crystal & symmetry & case & theory & remark & result & expt. \\
\hline
V$_{2}$NbMoO$_{8}$ & Cmmm & - & PET-OMat-S (machine-learned potential) & doubtful: it relaxed to a cell whose proportions differ from the given one's by over 8% & VRH shear modulus G 80.41 GPa; Young's modulus (Voigt–Reuss–Hill average) 211.9 GPa; Poisson's ratio (Voigt–Reuss–Hill average) 0.318; polycrystalline longitudinal elastic wave velocity v$_{l}$ 7.676 km s⁻¹; speed of sound (shear waves, polycrystal) 3.969 km s⁻¹; elastic-constant Debye temperature T$_{D}$ 588.6 K & - \\
NaGaSSe & R3m & - & r2SCAN+D3(BJ) & - & mass per unit volume 4.283 g/cm³; nearest-neighbor distance averaged over all atoms 2.619 angstrom; lattice constant a 3.661 angstrom; cell parameter along the c axis 40.84 angstrom; average of the 4 shortest interatomic distances from the Na site 2.894 angstrom & - \\
In$_{3}$GaSe$_{2}$S$_{2}$ & P3m1 & - & PBE+D3(BJ) & - & lattice constant a 3.877 angstrom; cell parameter along the c axis 16.17 angstrom; mass per unit volume 5.017 g/cm³; nearest-neighbor distance averaged over all atoms 2.554 angstrom; shortest bond length from S to its first coordination sphere 2.437 angstrom; longest center-to-vertex distance in the S coordination polyhedron 2.534 angstrom & - \\
Si (silicon) & I$\bar{4}$3m & at 0.5 GPa & spline MEAM (force field) & - & cell volume per atom 21.9 Å^3/atom & Si (Fd-3m) at ambient pressure: volume = 20.02 Å³/atom (298 K, diffraction) \\